DFT results

[r2SCAN meta-GGA] Ruddlesden–Popper Sr4Ti3O10, (001) plane strained biaxially by +0.5%: volume = 13 Å^3/atom
[DFT (PBEsol)] rock-salt HfN: volume = 11 Å^3/atom [experiment: volume 11.53 Å³/atom (diffraction)]
[AM05] Ti4RhPd (space group P4/mmm), (001) plane strained biaxially by -2%: volume = 15 Å^3/atom
[AM05] CaAg2GeS4 (space group I222), -0.75% uniaxial strain along [100]: volume = 21 Å^3/atom
[MS-B86bl] rutile IrO2: volume = 11 Å^3/atom [experiment: volume 10.68 Å³/atom (diffraction)]
[DFT (PBEsol)] Lu3BiO3 (space group C2/m): volume = 17 Å^3/atom
[GFN1-xTB (tight binding)] Ge2Sn5Si (space group Cmm2), +3% biaxial strain in the (001) plane (remark: doubtful: it relaxed to a cell whose proportions differ from the given one's by over 8%): volume = 31 Å^3/atom
[DFT-LDA] SnGe3S2Se6 (space group Pm): volume = 21 Å^3/atom
[DFT (PBEsol)] GaScAl3N5 (space group P1): volume = 11 Å^3/atom
[EAM (force field)] TiAg (space group Pmma): volume = 18 Å^3/atom [experiment: TiAg (P4/mmm): volume 17.17 Å³/atom (diffraction)]
[DFT (PBEsol)] In2ZrF6 (space group C2/m), uniaxial [100] strain of +2%: volume = 19 Å^3/atom
[DFT-LDA] CsKS2 (space group Imm2): volume = 35 Å^3/atom
[PET-MAD-S 1.6 (machine-learned potential)] KLiI2 (space group Cmcm): volume = 37 Å^3/atom
[r2SCAN meta-GGA] Be2Cd2SeTe3 (space group Fmm2): volume = 27 Å^3/atom
[PET-OMat-S (machine-learned potential)] MgLaCuZn (space group Imm2): volume = 21 Å^3/atom
[TPSS] SrHfO3 (space group R-3c): volume = 14 Å^3/atom
[rigid-ion Morse (force field)] Mg5ZnO6 (space group P31m): volume = 12 Å^3/atom
[r2SCAN meta-GGA] HfNi2Si2 (space group I4/mmm), at 5 GPa: volume = 13 Å^3/atom
[optB86b-vdW] SrPbSb2O4Cl2 (space group Amm2): volume = 19 Å^3/atom
[HSE06+D3] CS14 (space group R-3m), at 1.5 GPa: volume = 24 Å^3/atom [experiment: CS14 (R-3m) at ambient pressure: volume 25.30 Å³/atom (diffraction)]
[r2SCAN meta-GGA] NbVB8 (space group C2/m), at 6 GPa: volume = 8 Å^3/atom
[DFT (PBEsol)] CaCu2SiS4 (space group I-42m), +0.8% uniaxial strain along [100]: volume = 19 Å^3/atom
[SevenNet-l3i5 (machine-learned potential)] MgB2O4 (space group Cccm): volume = 8 Å^3/atom
[MACE-MPA-0 (machine-learned potential)] AgAu3Sn (space group Cm): volume = 19 Å^3/atom